Simulation summary

KSc2HfTaN5 (R3m) was studied in DFT (r2SCAN), where its ΔHf equals -1.69 eV per atom. When NiO (Fm-3m) is measured, the formation enthalpy is -59.3 kcal/mol (298 K). Within r²SCAN+U, NiO (I4/m) is found to have a ΔHf of -0.89 eV per atom. Nb3F7 (I4/mmm) was studied in r²SCAN+rVV10, where its ΔHf equals -2.92 eV per atom. Within DFT (r2SCAN), Cu7Ga8 (Pm-3m) is found to have a ΔHf of 0.02 eV per atom. Ba3Ag2O5 (Pbca) was studied in DFT (r2SCAN), where its ΔHf equals -1.85 eV per atom. BeSiO3 (Ibam) was studied in DFT (r2SCAN), where its ΔHf equals -2.99 eV per atom. Within DFT (r2SCAN), Ba4Ag4In16H (Pmm2) (no spin) is found to have a ΔHf of -0.33 eV per atom. Within r²SCAN+rVV10, CsNaBa2Hg2Se2S2F2 (C2/m) is found to have a ΔHf of -1.91 eV per atom. CsLaIrSi4 (Cmcm) was studied in DFT (r2SCAN), where its ΔHf equals -0.57 eV per atom. Within DFT (r2SCAN), TbPt3H (R3m) is found to have a ΔHf of -0.87 eV per atom. VSbO5 (Pnma) was studied in r²SCAN+U, where its ΔHf equals -1.94 eV per atom. SbSiTe3 (R-3) was studied in HSE06+D3, where its ΔHf equals -0.12 eV per atom. Within DFT (r2SCAN), Tl4Ru4O13 (Pmma) is found to have a ΔHf of -1.06 eV per atom. Experiment gives CaSO4 (anhydrite, Cmcm) a formation enthalpy of -342.4 kcal/mol, or -2.475 eV/atom (298 K). Within DFT (r2SCAN), CaSO4 (I41/a) is found to have a ΔHf of -2.34 eV per atom. HgSc2Se2S2 (P-3m1) was studied in r²SCAN+rVV10, where its ΔHf equals -1.44 eV per atom. Within DFT-PBEsol, V4SiSb2 (I4/mcm) is found to have a ΔHf of -0.35 eV per atom. Within DFT (r2SCAN), HfNbBC (Cmcm) is found to have a ΔHf of -0.90 eV per atom. When MnO2 (pyrolusite, P42/mnm) is measured, the formation enthalpy is -520.03 kJ/mol (298 K). MnO2 (Pnma) was studied in r²SCAN+U, where its ΔHf equals -1.80 eV per atom. Within DFT (r2SCAN), ZnSi2N2 (Cmc21) is found to have a ΔHf of -0.55 eV per atom. Within DFT (r2SCAN), K2SrNi4Ge4 (I4/mmm) is found to have a ΔHf of -0.32 eV per atom. Within DFT (r2SCAN), MnCuGe (P-62m) is found to have a ΔHf of -0.12 eV per atom. KNiPtGe2 (F222) was studied in DFT (r2SCAN), where its ΔHf equals -0.33 eV per atom. Within DFT (r2SCAN), HfCu2 (P6/mmm) is found to have a ΔHf of -0.14 eV per atom. Mn5Sc2O8 (Cmmm) was studied in hybrid DFT (HSE06), where its ΔHf equals -2.44 eV per atom. NaLuPt6Ag2B2 (P6/mmm) was studied in DFT (r2SCAN), where its ΔHf equals -0.59 eV per atom. Within DFT (r2SCAN), TiTcSi (P-62m) is found to have a ΔHf of -0.90 eV per atom. Pd33Se4 (R3) was studied in r²SCAN+rVV10, where its ΔHf equals -0.03 eV per atom. Measurements on V2Ga5 (P4/mbm) find a formation enthalpy of -116 kJ/mol (powder, 298 K, direct synthesis calorimetry). V2Ga5 (P4/mbm) was studied in r²SCAN+rVV10, where its ΔHf equals -0.32 eV per atom. Within DFT (r2SCAN), YAl(BO3)2 (Ibam) is found to have a ΔHf of -3.11 eV per atom. Zr15GeO32 (P1) was studied in DFT (r2SCAN), where its ΔHf equals -3.60 eV per atom. Pd4AsS7 (P1) was studied in DFT (r2SCAN), where its ΔHf equals -0.32 eV per atom. Lu2Mg2O5 (Cmcm) was studied in DFT (r2SCAN), where its ΔHf equals -3.35 eV per atom.